{"compound": "Cu2TaMg", "space_group": "Pmmm", "method": "vdW-DF-C09", "ΔEf [eV per atom]": 0.1}
{"compound": "Cu2SiS3", "space_group": "Imm2", "experiment": "Cu2SiS3 (phase not stated): band gap 2.56 eV", "method": "HISS", "theoretical bandgap energy [eV]": 1.7}
{"compound": "CuPtCo", "space_group": "P4/nmm", "method": "optB88-vdW", "average volume per atom [Å3/atom]": 13}
{"compound": "AuAgNa2F4", "space_group": "Pm", "method": "PBEsol", "volumetric mass density [g/cm^3]": 6.434, "mean NN distance [angstrom]": 2.214, "unit cell dimension a [angstrom]": 4.412, "unit-cell edge length b [angstrom]": 3.212, "cell length c [angstrom]": 8.044, "∠(a, c) of the conventional cell [degrees]": 104.9}
{"compound": "Ga2InP2Sb", "space_group": "Imm2", "method": "PBEsol", "incompressibility [GPa]": 65}
{"compound": "bronze-phase TiO2", "system": "+1% uniaxial deformation along [001]", "experiment": "TiO2 (C2/m): highest zone-centre phonon 857 cm⁻¹ (nanostructure, Raman spectroscopy)", "method": "r²SCAN", "remark": "without LO-TO splitting", "highest-frequency Γ mode without LO–TO splitting [cm-1]": 844}
{"compound": "AlAgS2", "space_group": "R-3m", "experiment": "AlAgS2 (P3m1): volume 18.14 Å³/atom (diffraction)", "method": "PET-OMat-S (machine-learned potential)", "average volume per atom [Å3/atom]": 20}
{"compound": "MgCa2NP", "space_group": "P4/mmm", "method": "PET-OMat-S (machine-learned potential)", "average volume per atom [Å3/atom]": 19}
{"compound": "FeMg2", "space_group": "Cmcm", "method": "SevenNet-0 (machine-learned potential)", "remark": "without LO-TO splitting", "highest-frequency Γ mode without LO–TO splitting [cm-1]": 308}
{"compound": "AlYF6", "space_group": "Fm-3m", "system": "(001) in-plane biaxial strain of -1.5%", "method": "LDA", "average volume per atom [Å3/atom]": 15}
{"compound": "Sc3Na2RbS6", "space_group": "Cm", "method": "PET-OMAD-S (machine-learned potential)", "incompressibility [GPa]": 51}
{"compound": "Cu2RhTa", "space_group": "I-4m2", "method": "PBEsol", "⟨ρλ⟩ (orientational average) [10⁻¹⁶ Ω m²]": 23.77, "resistivity–mean free path product in the basal plane [10⁻¹⁶ Ω m²]": 18.47, "ρλ along the c-axis [10⁻¹⁶ Ω m²]": 55.68, "Poisson's ratio (Hill)": 0.378}